Experiment gives MoCl3 (C2/c) a volume of 22.32 Å³/atom (diffraction). When MoCl3 in P63/mcm, hexagonal is calculated with r²SCAN+U+rVV10, the V/N is 25 Å³ per atom.
We ran r²SCAN on Nb2Ga4C5 in R-3m and found that its ΔHf is 0.1 eV atom⁻¹.
We ran r²SCAN+rVV10 on Sc2Si in Pnma, orthorhombic and found that its ΔHf is -0.7 eV atom⁻¹.
When NaGaW2O8 in C2/c, monoclinic is calculated with r²SCAN+U, the ΔHf is -2.2 eV atom⁻¹.
When AgGaTeS in Cc, monoclinic is calculated with strained cells' levels (r²SCAN, without spin-orbit coupling), the deformation potential constant E1 for electrons is 6.3 eV.
When ordered CuGa0.5Al0.5S2 in I-4, tetragonal is calculated with HSE06, the V/N is 19 Å³ per atom.
When BiAl2S4 in P4/nnc, tetragonal is calculated with HSE06, the calculated minimum direct band gap is 3.50 eV.
When NiTa8C4S8 in R-3m, rhombohedral is calculated with r²SCAN, the density is 9.35 g/cm³, the formation energy with respect to competing phases is 18 meV per atom, the cohesive energy per atom is 6.84 eV atom⁻¹ and the density of states at the Fermi level is 0.21 per eV per atom.
Measurements on BaSnO3 (Pm-3m) find a thermal conductivity of 9.7 W/(m K) (cubic, ceramic, 298 K, about 95% dense, laser flash) and a thermal conductivity of 9.7 W/(m K) (ceramic, 298 K, 95% dense, laser flash). When cubic BaSnO3 in Pm-3m, cubic is calculated with r²SCAN, the aa component of the lattice thermal conductivity tensor at 300 K (BTE with r2SCAN force constants) is 8.47 W m⁻¹ K⁻¹, the phonon thermal conductivity along b at 300 K from r²SCAN Boltzmann transport calculations is 8.47 W m⁻¹ K⁻¹, the lattice thermal conductivity along [001] at 300 K obtained by solving the BTE with r2SCAN force constants is 8.47 W m⁻¹ K⁻¹, the phonon MFP at 50% of cumulative κL at 300 K from the Boltzmann transport equation with r2SCAN is 15.4 nm, the isotopically pure average lattice thermal conductivity at 300 K (r2SCAN, BTE) is 8.56 W m⁻¹ K⁻¹ and the r2SCAN BTE 4ph share of heat-carrying phonon scattering at T = 300 K is 11.7 %.
When Sc3IrO(010) in Cmcm, orthorhombic is calculated with r²SCAN, the electron work function is 3.4 eV.
We ran harmonic phonons (r²SCAN, with PBEsol+U's Born charges) on paramelaconite (Cu4O3) and found that its r2SCAN zero-point vibrational energy is 57.8 meV per atom, its ω_max (r2SCAN) is 668 cm^-1, its DFT (r2SCAN) frequency of the lowest-lying period-doubling lattice mode (imaginary taken as negative) is 38 cm^-1, its r2SCAN ratio of the top to the bottom of the first phonon gap (1 if gapless) is 1 and its volumetric lattice heat capacity CV/V at 298 K from r2SCAN harmonic phonons is 2.8 MJ/(m³·K).
When CuAlTe2 in I-42d, tetragonal is calculated with at 0 K, r²SCAN, the largest component of the clamped Pockels tensor is 2.70 pm/V, the maximum clamped n³r/ε (ε along the applied field) is 6.71 pm/V and the clamped Pockels figure of merit n³r maximised over direction is 67.9 pm/V.
We ran r²SCAN+rVV10 on As2Se2S(201) in C2/m, monoclinic and found that its surface energy γ is 0.2 J m-2.
When Ga2TeSe2 in I41md, tetragonal is calculated with r²SCAN+rVV10, the bulk modulus B0 is 28 GPa.
We ran r²SCAN on La2ZrS5(001) in Pnma, orthorhombic and found that its surface energy γ is 0.6 J m-2.
When Ag2HgSiS4 in I-42m is calculated with HSE06 with spin-orbit coupling, the E_inv (HSE06, negative for inverted bands) is 1.66 eV, the HSE06 band gap including spin–orbit coupling is 1.51 eV and the HSE06 topological band gap is 0.00 eV.